- ScIn3S6 (Pm): r²SCAN+rVV10 calculated density 4.06 g/cm3, decomposition energy ΔEd (compound minus competing phases) 53 meV/atom, atomization energy per atom 4.14 eV atom⁻¹
- orthorhombic SrHfO3 (Pnma), spin polarisation off: r²SCAN+rVV10 calculated min. direct gap 4.79 eV [experimental value: SrHfO3 (Pnma): band gap 6.1 eV (film, spectroscopic ellipsometry)]
- Gd3AlO6 (Cmc21): HSE06 calculated min. direct gap 5.93 eV
- tetragonal Ca2SiN2 (P42/mbc), (110)-oriented surface: r2SCAN surface energy 0.94 J m-2
- tetragonal RbZn4P3 (P4/mmm): DD-r²SCANH with spin-orbit coupling offset of the lowest direct gap above the band gap computed with DD-r²SCANH 0.00 eV
- triclinic Pt2Au13 (P-1), (2-10)-oriented surface: r2SCAN workfunction 5.29 eV
- orthorhombic Ni3Si2 (Cmcm): r2SCAN enthalpy of formation -0.50 eV atom⁻¹ [experimental value: Ni3Si2 (orthorhombic, Cmc21): formation enthalpy -224 kJ/mol (298 K)]
- ErBiCl6 (C2): the RPA on parting layers (on PBEsol's orbitals, with r²SCAN+rVV10's spacing and relaxation) exfoliation energy per unit area at the RPA level 8.8 meV Å⁻²
- Hf2NiSi2 (C2/m): r2SCAN shear modulus μ 90 GPa, Young's modulus (Y) 230 GPa
- monoclinic Zr3AsTe3 (P21/m): r2SCAN calculated electronic band gap 0.00 eV
- LaGdO2 (I41/amd), (100) surface: r2SCAN surface energy 0.80 J m-2
- monoclinic Ge5Te6 (C2), (13-1)-oriented surface: r2SCAN (remark: may be polar) surface energy 0.18 J m-2
- orthorhombic SnGeSe2 (Pmc21), (010)-oriented surface: r²SCAN+rVV10 surface energy 0.37 J m-2
- trigonal Ti6N (P-31m): r2SCAN mean atomic volume 15.4 Å³ per atom
- orthorhombic HgCd2Te2Se (Cmc21), V_Cd (q = 0) center, cadmium chemical potential at its upper limit: r²SCAN+rVV10 formation energy 2.55 eV
- orthorhombic W2Si (Fddd), (012)-oriented surface: r2SCAN surface energy 2.80 J m-2
- 2H-CuScO2: the study of doping limits (r²SCAN, against HSE06's band edges) EC − EF at the n-type doping limit 1.77 eV, lowest Fermi level attainable by p-type doping, referenced to the VBM -0.49 eV
- trigonal Ba6Pd2Ag (P-31m): r2SCAN mean atomic volume 47.1 Å³ per atom
- Ba3Ru2O9 (R-3c), (01-12) surface: r2SCAN surface energy 0.39 J m-2
- rhombohedral RbLaO2 (R-3m): r2SCAN Eb (hydrogenic donor) 56.37 meV, effective donor Bohr radius aD 7.3 angstrom, static dielectric constant for point-charge screening 17.9
- orthorhombic Y2ZrCo2 (Immm): r2SCAN calculated density 6.21 g/cm3, decomposition energy ΔEd (compound minus competing phases) 101 meV/atom, atomization energy per atom 4.75 eV atom⁻¹, Fermi-level density of states 0.84 per eV per atom
- orthorhombic Co47Ga16Sn (Fmm2): r2SCAN B0 177 GPa
- hexagonal Sc2BiTe (P-6m2): r²SCAN+rVV10 magnetic moment 0.00 μB/atom
- Mn3Al2Si3O12 (Ia-3d): r²SCAN+U, with HSE06's ε∞ ε(0) 12.6 [experimental value: static permittivity 7.6 (spessartite garnet)]
- orthorhombic Sr3AlAs3 (Cmce), C_As center: the study of a defect (r²SCAN+rVV10, against HSE06's band edges) defect formation energy for a midgap Fermi level, minimized over the allowed atomic chemical potentials 1.80 eV
- Cs4RhO5 (I4), neutral O vacancy: r2SCAN total magnetic moment difference (cell with one vacancy minus perfect cell) 0.00 μB
- monoclinic Sr2NdTaO6 (P21/c): HSE06 (remark: 4f levels left out) calculated min. direct gap 5.44 eV, calculated band gap in the presence of spin-orbit coupling 5.23 eV
- tetragonal LiCaSb (P4/nmm): r²SCAN+rVV10 calculated density 3.78 g/cm3, atomization energy per atom 3.30 eV atom⁻¹
- cubic Mg6NiO8 (Fm-3m), Sc_Ni center: r²SCAN, against HSE06's band edges EA − EV 1.19 eV, trap depth of the deepest defect level, relative to the nearest band edge 1.19 eV, defect luminescence band maximum 1.59 eV, classical energy barrier to non-radiative capture at the defect 1.55 eV
- triclinic MgMo3S4 (P-1): r2SCAN mean atomic volume 17.7 Å³ per atom
- claudetite I (As2O3): r²SCAN+rVV10 calculated density 4.29 g/cm3, decomposition energy ΔEd (compound minus competing phases) -127 meV/atom, atomization energy per atom 4.23 eV atom⁻¹ [experimental value: density 4020 kg/m³ (monoclinic (claudetite II)), cohesive energy 4.1007 eV per atom (claudetite, 0 K)]
- Sc4AsTe3 (P63/mmc), (20-21) surface: r²SCAN+rVV10 surface energy 0.96 J m-2